hybrid DFT (HSE06) predicts that trigonal InB2P2Sb in P3m1 (remark: doubtful) has a calculated direct gap Eg,dir of 0.216 eV.
AK13 gives In5Ga2P3As4 in R3m a calculated direct gap Eg,dir of 0.570 eV.
BLYP predicts that orthorhombic HfSe2 in Pnma has a calculated direct gap Eg,dir of 0.367 eV. Experiment gives HfSe2 (1T, P-3m1) a smallest direct gap of 2.02 eV (reflectivity).
hybrid DFT (HSE06) gives HgZn3S4 in Cm (at 0.5 GPa) a calculated direct gap Eg,dir of 2.262 eV.
TASK predicts that trigonal MgHg2S3 in P3m1 has a calculated direct gap Eg,dir of 1.014 eV.
hybrid DFT (HSE06) predicts that ScInN2 in R-3m (at 5 GPa) has a calculated direct gap Eg,dir of 3.870 eV.
BEEF-vdW predicts that hexagonal Te2Se in P63mc has a calculated direct gap Eg,dir of 0.614 eV.
DFT-PBEsol predicts that orthorhombic SrZn2O3 in Immm (-4.5% (001) biaxial strain) has a calculated direct gap Eg,dir of 1.913 eV.
DFT (r2SCAN) predicts that Sc3InN4 in Pm-3m (-2% uniaxial strain along [111]) has a calculated direct gap Eg,dir of 0.978 eV.
SOGGA11-X gives trigonal RbHgScF6 in P312 (under uniaxial strain of +2.4% in the [11-20] direction) a calculated direct gap Eg,dir of 7.697 eV.
HSE06+D3(BJ) predicts that orthorhombic TeSe3O8 in Ama2 (under uniaxial strain of -1% in the [010] direction) has a calculated direct gap Eg,dir of 4.888 eV, a strain energy of 0.145 meV per atom and a σ_uniaxial (tensile > 0) of -0.314 GPa.
hybrid DFT (HSE06) gives rhombohedral SnSi3 in R3m (+1.6% (0001) biaxial strain) a calculated direct gap Eg,dir of 0.791 eV.
hybrid DFT (HSE06) gives monoclinic Tl2SnCd2Te4 in C2/m a calculated direct gap Eg,dir of 1.509 eV.
LAK predicts that TlNaCu2Se2 in P-3m1 has a calculated direct gap Eg,dir of 0.790 eV.
DFT (r2SCAN) predicts that rhombohedral In3Al4P4As3 in R3m has a calculated direct gap Eg,dir of 1.413 eV.
evGW@r²SCAN predicts that rock salt MgSe in Fm-3m (+1.8% [110]/[001] shear strain) has a calculated direct gap Eg,dir of 4.406 eV. Measurements on unstrained MgSe (zincblende, F-43m) find a band gap of 4.0 eV.
hybrid DFT (HSE06) predicts that cubic CsYbCl3 (under uniaxial strain of +2.4% in the [110] direction) has a calculated direct gap Eg,dir of 3.123 eV.
r²SCANh gives TiGe3O8 in C2/m a calculated direct gap Eg,dir of 3.412 eV.
hybrid DFT (HSE06) predicts that orthorhombic RuAl2 in Fddd (+0.5% (100) biaxial strain) has a calculated direct gap Eg,dir of 1.721 eV, a strain energy of 0.894 meV per atom and a mean biaxial stress (tension positive) of 2.082 GPa.
DD-r²SCANH predicts that orthorhombic MgCd2ZnTe4 in Pmm2 has a calculated direct gap Eg,dir of 2.452 eV.
GAM gives triclinic CsRbHOCl in P1 (+0.75% (001) biaxial strain) a calculated direct gap Eg,dir of 2.892 eV.
DFT-PBEsol predicts that tetragonal YBiV2O8 in I-4m2 has a calculated direct gap Eg,dir of 3.049 eV. As measured, Bi0.5Y0.5VO4 (alloy, I41/amd) has a band gap of 2.7 eV (diffuse reflectance onset).
hybrid DFT (HSE06) predicts that trigonal Li2NaTa3O9 in P-3m1 has a calculated direct gap Eg,dir of 3.922 eV.
GW (G0W0@HSE06) predicts that monoclinic Sr2YSbO6 in C2/m (at the lattice parameters of Sr2ScSbO6) has a calculated direct gap Eg,dir of 7.532 eV.